Crystal; Space group; System; Method; Remark; Result; observed
cubic Ag3NaI4; P-43m, no. 215; under biaxial strain of +1.5% in the (001) plane; DFT-PBEsol; -; "theoretical density 4.911 g/cc; average distance from each atom to its closest neighbor 2.839 angstrom; distance from sodium to the closest atom in its first coordination shell 3.019 angstrom; first-shell Na bond distance (max.) 3.019 angstrom; lattice strain perpendicular to the (001) planes -2.512 %"; -
monoclinic AlGa2P3; Cm, no. 8; -; DFT-PBEsol; -; "theoretical density 3.551 g/cc; average distance from each atom to its closest neighbor 2.355 angstrom; lattice constant a 19.95 angstrom; cell length b 3.843 angstrom; unit cell dimension c 6.326 angstrom; angle between the a and c axes of the conventional cell 90.01 degrees"; -
monoclinic Ni4Pt3RuSi8; Pm, no. 6; -; DFT-PBEsol; -; "theoretical density 8.960 g/cc; average distance from each atom to its closest neighbor 2.324 angstrom; lattice constant a 7.883 angstrom; cell length b 3.427 angstrom; unit cell dimension c 7.894 angstrom; angle between the a and c axes of the conventional cell 95.21 degrees"; -
cubic AlNi2Ge; Fm-3m, no. 225; -; DFT-PBE; -; "theoretical density 7.278 g/cc; average distance from each atom to its closest neighbor 2.524 angstrom; lattice constant a 5.829 angstrom; ⟨d⟩ from the Al site to its 8 NNs 2.524 angstrom"; -
hcp Cu; P63/mmc; -; DFT-r2SCAN; -; "theoretical density 9.174 g/cc; average distance from each atom to its closest neighbor 2.532 angstrom; lattice constant a 2.532 angstrom; unit cell dimension c 4.144 angstrom; ⟨d⟩ from the Cu site to its 12 NNs 2.534 angstrom"; Cu (fcc, Fm-3m): density = 8890 kg/m³, or 8.89 g/cm³
simple cubic germanium; -; -; DFT-r2SCAN; -; "theoretical density 6.279 g/cc; average distance from each atom to its closest neighbor 2.678 angstrom; lattice constant a 2.678 angstrom; ⟨d⟩ from the Ge site to its 6 NNs 2.678 angstrom"; Ge (Fd-3m): density = 5.323 g/cm³ (at STP)
rhombohedral ordered IrGe0.25Si0.75; R3, no. 146; -; DFT (LDA); -; "theoretical density 14.34 g/cc; average distance from each atom to its closest neighbor 2.472 angstrom; lattice constant a 6.698 angstrom; unit cell dimension c 8.278 angstrom; ⟨d⟩ from the Ir site to its 13 NNs 2.735 angstrom"; -
orthorhombic ordered Hf0.5Zr0.5GeO4; C222, no. 21; -; DFT-r2SCAN; -; "theoretical density 6.103 g/cc; average distance from each atom to its closest neighbor 1.925 angstrom; lattice constant a 5.400 angstrom; cell length b 10.13 angstrom; unit cell dimension c 5.401 angstrom; ⟨d⟩ from the Ge site to its 6 NNs 1.923 angstrom"; -
tetragonal Pb2Pt; I4/mmm, no. 139; -; PBE+D3(BJ); doubtful; theoretical density 13.98 g/cc; -
tetragonal ordered Sc0.25Ga0.25Al0.5N; P4/mmm, no. 123; -; DFT-r2SCAN; -; "theoretical density 4.938 g/cc; average distance from each atom to its closest neighbor 2.036 angstrom; lattice constant a 3.009 angstrom; unit cell dimension c 8.343 angstrom; ⟨d⟩ from the Ga site to its 6 NNs 2.087 angstrom"; -
tetragonal ordered Sr0.5Ca0.5SnO3; I-42m, no. 121; -; DFT-PBE; -; "theoretical density 5.746 g/cc; average distance from each atom to its closest neighbor 2.167 angstrom; lattice constant a 5.674 angstrom; unit cell dimension c 8.279 angstrom; ⟨d⟩ from the Sn site to its 6 NNs 2.076 angstrom"; -
cubic ZnLa4As4O; P-43m, no. 215; under biaxial strain of -1.5% in the (001) plane; DFT-PBEsol; -; "theoretical density 6.479 g/cc; average distance from each atom to its closest neighbor 2.409 angstrom; distance from lanthanum to the closest atom in its first coordination shell 2.376 angstrom; first-shell La bond distance (max.) 2.376 angstrom; lattice strain perpendicular to the (001) planes 1.194 %"; -
trigonal ordered Mg0.5Zn0.5O; P3m1, no. 156; -; DFT (LDA); -; "theoretical density 4.407 g/cc; average distance from each atom to its closest neighbor 1.951 angstrom; lattice constant a 3.232 angstrom; unit cell dimension c 5.069 angstrom; minimum Zn–neighbor distance d_min 1.958 angstrom"; -
tetragonal ordered Cd0.5Zn0.5Te; P-4m2, no. 115; -; DFT-PBE; -; "theoretical density 5.476 g/cc; average distance from each atom to its closest neighbor 2.738 angstrom; lattice constant a 4.513 angstrom; unit cell dimension c 6.447 angstrom; ⟨d⟩ from the Te site to its 4 NNs 2.775 angstrom"; -
YPb3; Pm-3m; -; DFT-r2SCAN; -; "theoretical density 10.27 g/cc; average distance from each atom to its closest neighbor 3.438 angstrom; lattice constant a 4.862 angstrom; ⟨d⟩ from the Pb site to its 12 NNs 3.438 angstrom"; a = 4.814 Å (diffraction)
rock-salt calcium telluride; -; -; DFT-PBEsol; -; "theoretical density 4.487 g/cc; average distance from each atom to its closest neighbor 3.142 angstrom; lattice constant a 6.285 angstrom; ⟨d⟩ from the Ca site to its 6 NNs 3.142 angstrom"; density = 4.33 g/cm³ (B1), a = 6.34 Å (rock-salt, 298 K)
tetragonal GaMn2CrN; P4/mmm, no. 123; P4/mmm ordered phase, 33% dissimilar pairs; DFT (LDA); -; "theoretical density 7.986 g/cc; average distance from each atom to its closest neighbor 2.000 angstrom; lattice constant a 3.714 angstrom; unit cell dimension c 7.403 angstrom"; -
rhombohedral Hf2NO; R-3m, no. 166; -; DFT-PBEsol; -; "theoretical density 14.13 g/cc; average distance from each atom to its closest neighbor 2.224 angstrom; lattice constant a 3.194 angstrom; unit cell dimension c 15.44 angstrom; ⟨d⟩ from the Hf site to its 6 NNs 2.250 angstrom"; -
Cu3Au-type Rh3Hf; -; under biaxial strain of -1.2% in the (001) plane; DFT-r2SCAN; -; "theoretical density 13.64 g/cc; average distance from each atom to its closest neighbor 2.735 angstrom; distance from hafnium to the closest atom in its first coordination shell 2.735 angstrom; first-shell Hf bond distance (max.) 2.769 angstrom; lattice strain perpendicular to the (001) planes 1.217 %"; -
Sc3PbC; Pm-3m; -; DFT-PBEsol; -; "theoretical density 6.411 g/cc; average distance from each atom to its closest neighbor 2.442 angstrom; lattice constant a 4.510 angstrom; ⟨d⟩ from the Pb site to its 12 NNs 3.189 angstrom"; a = 4.528 Å (cubic antiperovskite)
Ga5AlAs6; P3m1; -; DFT-PBEsol; -; "theoretical density 5.022 g/cc; average distance from each atom to its closest neighbor 2.451 angstrom; lattice constant a 3.995 angstrom; unit cell dimension c 19.74 angstrom; ⟨d⟩ from the As site to its 4 NNs 2.453 angstrom"; -
Ga4B3Sb7; R3m; -; DFT-r2SCAN; -; "theoretical density 5.726 g/cc; average distance from each atom to its closest neighbor 2.427 angstrom; lattice constant a 4.072 angstrom; unit cell dimension c 70.49 angstrom; ⟨d⟩ from the B site to its 4 NNs 2.407 angstrom"; -
SbPbO2; P63/mmc; -; DFT-PBE; -; "theoretical density 7.679 g/cc; average distance from each atom to its closest neighbor 2.203 angstrom; lattice constant a 3.572 angstrom; unit cell dimension c 14.12 angstrom; ⟨d⟩ from the Sb site to its 2 NNs 2.101 angstrom"; -
tetragonal Bi2Se; I4_1/amd, no. 141; -; DFT-PBEsol; -; "theoretical density 8.781 g/cc; average distance from each atom to its closest neighbor 2.938 angstrom; lattice constant a 8.169 angstrom; unit cell dimension c 5.633 angstrom; ⟨d⟩ from the Bi site to its 6 NNs 3.121 angstrom"; -
tetragonal TaVO4; I-4m2, no. 119; antiferromagnetic order between adjacent (101) planes; DFT-PBEsol; -; "theoretical density 6.931 g/cc; average distance from each atom to its closest neighbor 1.970 angstrom"; -
hexagonal Mg3Se2Te; P6_3mc, no. 186; -; DFT-r2SCAN; -; "theoretical density 3.475 g/cc; average distance from each atom to its closest neighbor 2.606 angstrom; lattice constant a 4.333 angstrom; unit cell dimension c 21.07 angstrom; ⟨d⟩ from the Mg site to its 4 NNs 2.650 angstrom"; -
B1 barium oxide; -; -; rev-vdW-DF2; -; "theoretical density 6.031 g/cc; average distance from each atom to its closest neighbor 2.764 angstrom; lattice constant a 5.527 angstrom; ⟨d⟩ from the Ba site to its 4 NNs 2.764 angstrom"; density = 5.992 g/cm³ (cubic, single crystal, 298 K), a = 5.534 Å (cubic)
cubic Co4FeZnS8; F-43m, no. 216; -; DFT-PBE; -; "theoretical density 4.665 g/cc; average distance from each atom to its closest neighbor 2.264 angstrom; lattice constant a 9.559 angstrom; ⟨d⟩ from the Fe site to its 4 NNs 2.268 angstrom"; -
cubic OsNa2Br6; Fm-3m, no. 225; -; DFT-PBEsol; -; "theoretical density 4.699 g/cc; average distance from each atom to its closest neighbor 2.705 angstrom; lattice constant a 10.04 angstrom; ⟨d⟩ from the Na site to its 12 NNs 3.550 angstrom"; -
Ga3AlSb2As2; P3m1; -; DFT-PBEsol; -; "theoretical density 5.065 g/cc; average distance from each atom to its closest neighbor 2.515 angstrom; lattice constant a 4.163 angstrom; unit cell dimension c 13.75 angstrom; ⟨d⟩ from the Sb site to its 4 NNs 2.612 angstrom"; -
tetragonal Sn2HfSr3O9; P4/mmm, no. 123; -; DFT-r2SCAN; -; "theoretical density 6.704 g/cc; average distance from each atom to its closest neighbor 2.203 angstrom; lattice constant a 4.086 angstrom; unit cell dimension c 12.21 angstrom; ⟨d⟩ from the Sn site to its 6 NNs 2.038 angstrom"; -
perovskite cesium cadmium fluoride; -; -; DFT-r2SCAN; -; "theoretical density 5.555 g/cc; average distance from each atom to its closest neighbor 2.430 angstrom; lattice constant a 4.488 angstrom; ⟨d⟩ from the F site to its 2 NNs 2.244 angstrom"; density = 5.639 g/cm³ (perovskite (cubic), 298 K, X-ray), a = 4.47 Å